DFT results

r2SCAN gives TbNiGe in Pnma, No. 62 a formation energy per atom of -0.84 eV/atom.

r²SCAN+rVV10 predicts that BaPd2Cd3 in P6/mmm has a formation energy per atom of -0.46 eV/atom.

r²SCANh gives La2Sn2O7 in Fd-3m a formation energy per atom of -2.83 eV/atom. In the lab, it shows a formation enthalpy of -3091 kJ/mol (drop solution calorimetry with the oxides' enthalpies).

r²SCANh gives Cu2HgGeSeS3 in Cm a formation energy per atom of -0.39 eV/atom.

r²SCAN+rVV10 gives Th₂Os₂Ga in C2/c, No. 15 a formation energy per atom of -0.43 eV/atom.

r²SCAN+rVV10 gives BiIn₃Te₂ in I4/mmm, No. 139 a formation energy per atom of -0.28 eV/atom.

r2SCAN gives B1 PbS a formation energy per atom of -0.67 eV/atom. Measurements on it find a formation enthalpy of -100 kJ/mol, or -0.518 eV/atom (298 K).

r²SCAN+rVV10 gives Rh₂Se₉Cl₆ in I4₁/a, No. 88 a formation energy per atom of -0.48 eV/atom.

r²SCAN+rVV10 gives FeNb₄Se₈ in P6₃/mmc, No. 194 a formation energy per atom of -0.97 eV/atom.

HSE06 gives SrCu₂GeSe₄ in Ama2, No. 40 a formation energy per atom of -0.84 eV/atom.

r2SCAN gives YCoAl₂ in Cmcm, No. 63 a formation energy per atom of -0.49 eV/atom.

r²SCAN+rVV10 predicts that Cs3CdTe3 in P-1 has a formation energy per atom of -1.05 eV/atom.

r2SCAN predicts that LaMoN3 in C2/c has a formation energy per atom of -1.10 eV/atom.

rev-vdW-DF2 gives BiInSe₃ in R3̄m, No. 166 (spin polarization neglected) a formation energy per atom of -0.43 eV/atom.

PBEsol gives ZrAuGa₂ in P4/mmm, No. 123 a formation energy per atom of -0.59 eV/atom.

r2SCAN predicts that Pd₂In₂Ga in P3̄m1, No. 164 has a formation energy per atom of -0.55 eV/atom.

r2SCAN predicts that OsGe₃₂Si₃₁ in P4̄3m, No. 215 has a formation energy per atom of 0.05 eV/atom.

r²SCANh gives HfGe7Si16S48 in C2 a formation energy per atom of -0.64 eV/atom.

r2SCAN gives Nb₃Ga₂ in P4/mbm, No. 127 a formation energy per atom of -0.45 eV/atom.

r2SCAN gives Sc₂HfSe₄ in Cmmm, No. 65 a formation energy per atom of -1.77 eV/atom.

r2SCAN gives Ir3Si in Cmcm a formation energy per atom of -0.20 eV/atom. When Ir3Si (I4/mcm) is measured, the formation enthalpy is -36.7 kcal/mol (298 K).

r2SCAN predicts that Li2CaAg in Pnna has a formation energy per atom of -0.15 eV/atom.

r2SCAN predicts that Ti₂AlO in P6₃/mmc, No. 194 has a formation energy per atom of -1.60 eV/atom.

r2SCAN predicts that Ba3P2O6 in R-3m (no spin) has a formation energy per atom of -2.40 eV/atom.